Simulation summary

r2SCAN run on Sc3AlN4 in R-3m, Hg substituting for Al, 1 in 4 finished: a-axis lattice constant = 3.163 Å, length of lattice vector c = 30.56 Å, average distance from the dopant site to its 6 nearest neighbors = 2.308 Å, relative change in volume per atom = 3.491 %
PBEsol run on spinel CoCr2O4 in Fd-3m, neutral O vacancy (V_O), cell size N_atoms = 28 finished: cell spin magnetic moment = 12 μ_B, max. atomic spin moment ms = 2.310 μ_B
vdW-DF-cx run on HfTa2C3 in I4/mmm, (001)-oriented surface, 13.5-Å-thick slab finished: E_vac − EF = 3.81 eV
PBEsol run on MnFe2O4 in Fd-3m (remark: doubtful) finished: magnetization M = 1.00 μB per atom [measured: saturation moment per atom 0.714 μB (extrapolated to 0 K)]
HSE06 run on ordered Ga0.5Al0.5N in R3m, (11-20)-oriented surface, 6.3-Å-thick slab finished: valence band maximum below the vacuum level = 6.39 eV
PBE run on clausthalite (PbSe), Sb substitutional on Pb (Sb_Pb), sublattice concentration 1/16 finished: calculated largest spacing between adjacent energy levels near the Fermi level = 0.285 eV, calculated energy gap between occupied and unoccupied states = 0.000 eV [measured: undoped PbSe (NaCl type, Fm-3m): band gap 0.26 eV (at L)]
rigid-ion Morse (force field) run on ordered Mg0.25Zn0.75O in Amm2 finished: atomic volume = 12.3 Å^3/atom
PET-OMAD-S (machine-learned potential) run on Hg4ZnCdTe6 in C2 finished: G_VRH = 13.13 GPa, Hill-averaged Young's modulus = 34.76 GPa, maximum zone-centre vibrational frequency of the computational cell = 199.8 cm-1, mixing enthalpy with respect to C2 Hg2ZnTe3 and C2 Hg2CdTe3 = 0.201 meV/atom, Hill-averaged Poisson ratio = 0.323, longitudinal wave speed cL in a polycrystal = 2.472 km/s
RPBE run on GeSi2N4 in Pm, neutral Ge vacancy (V_Ge) (site 2 of 2), 28-atom cell, chemical potentials of the pure elements (remark: doubtful: it includes the strain energy of another functional's geometry) finished: E_form = 7.25 eV
LDA run on Pt2LiAg3H4 in C2 (remark: doubtful: the cell and its end members may not have kept one structure) finished: mixing enthalpy with respect to Immm PtAg2H2 and Immm PtLi2H2 = 5.974 meV/atom
MACE-MPA-0 (machine-learned potential) run on ordered Hf0.5Zr0.5O2 in Pc, (010)-oriented surface, 10.6-Å-thick slab finished: surface energy σ = 0.95 J m⁻²
r2SCAN+D3(BJ) run on MgCd, (110) film, about 8 Å thick finished: E_vac − EF = 3.89 eV
PET-OMAD-S (machine-learned potential) run on Ti2Sn3Se10 in C2/m (remark: doubtful: it includes the strain energy of another functional's geometry) finished: ΔEf = -0.61 eV per atom
HSE06 run on TiSn2S3Se3 in R3, two-dimensional (2D) nanosheet, 3 layers thick finished: calculated smallest valence-to-conduction band gap at the same k-point = 1.118 eV
r2SCAN run on Ni2GeSi in P21, (100) surface, 4.6 Å film finished: E_vac − EF = 4.65 eV
PW91 run on ferroelectric LiTaO3 in R3c finished: atomic volume = 10.9 Å^3/atom [measured: volume 10.56 Å³/atom (diffraction)]